crystal; symmetry; system; functional; result; lab value
Hf₂ZrTiO₈; Cmm2; -; GGA-PBE; "cell parameter a 6.799 Å; unit-cell edge length b 6.821 Å; c 6.353 Å"; -
W₃MoO₁₂; Pmm2; -; GGA-PBEsol; "cell parameter a 5.297 Å; unit-cell edge length b 10.60 Å; c 3.960 Å"; -
Ge₃Si₃C₂; R3m; substitutional Sb on the Si site (Sb_{Si}) (next to 3 C and 1 Si), 1/12 substitution; GGA-PBE; "cell parameter a 3.622 Å; c 35.86 Å; doped-site bond distance d_avg, averaged over the 4 nearest neighbours 2.458 Å; change in cell volume per atom 3.590 %"; -
BiSbSeTe₂; R3m; -; PBE+D3(BJ); "cell parameter a 4.239 Å; c 29.40 Å; crystallographic density Dx 7.242 g/cm^3; average nearest-neighbor distance ⟨dNN⟩ 3.013 Å; average layer spacing d_avg 9.799 Å"; -
ZrGa₂; Cmmm; -; GGA-PBE; "cell parameter a 4.015 Å; unit-cell edge length b 12.98 Å; c 4.147 Å"; a = 3.994, b = 12.894, c = 4.123 Å (diffraction, on the paper's own axes)
MoSiC₂; P4̄m2; +1% biaxial strain in the (001) plane, indexed on the ordered cell; GGA-PBE; "cell parameter a 3.172 Å; c 4.768 Å"; -
V₂InB₂; Cmmm; -; GGA-PBEsol; "cell parameter a 3.011 Å; unit-cell edge length b 12.14 Å; c 3.084 Å; crystallographic density Dx 7.020 g/cm^3; average nearest-neighbor distance ⟨dNN⟩ 2.089 Å; average distance from V to its 6 nearest neighbors 2.237 Å"; -
Ag; Fm-3m; -; GGA-PBEsol; "cell parameter a 4.055 Å; crystallographic density Dx 10.75 g/cm^3; average nearest-neighbor distance ⟨dNN⟩ 2.867 Å; average distance from Ag to its 12 nearest neighbors 2.867 Å"; a = 4.09 Å (fcc, 300 K, derived from recommended density), density 10.5 g/cm³ (bulk)
Ti₃Ta₃C₄Si₂; P3m1; -; GGA-PBE; "cell parameter a 3.127 Å; c 17.79 Å"; -
FeB-type TiSi; Pnma; -; GGA-PBE; "cell parameter a 6.536 Å; unit-cell edge length b 3.652 Å; c 5.010 Å; crystallographic density Dx 4.219 g/cm^3; average nearest-neighbor distance ⟨dNN⟩ 2.489 Å; smallest interatomic separation 2.410 Å"; a = 6.55, b = 3.64, c = 4.99 Å (published cell of synthetic TiSi, on the paper's own axes), density 4.32 g/cm³ (orthorhombic, theoretical density)
zinc germanium nitride; R3m; -; GGA-PBE; "cell parameter a 3.224 Å; c 15.97 Å; crystallographic density Dx 5.754 g/cm^3; average nearest-neighbor distance ⟨dNN⟩ 1.898 Å; smallest interatomic separation 1.807 Å"; -
Au₅CuSn₆; P3̄m1; -; r²SCAN; "cell parameter a 4.326 Å; c 16.43 Å"; -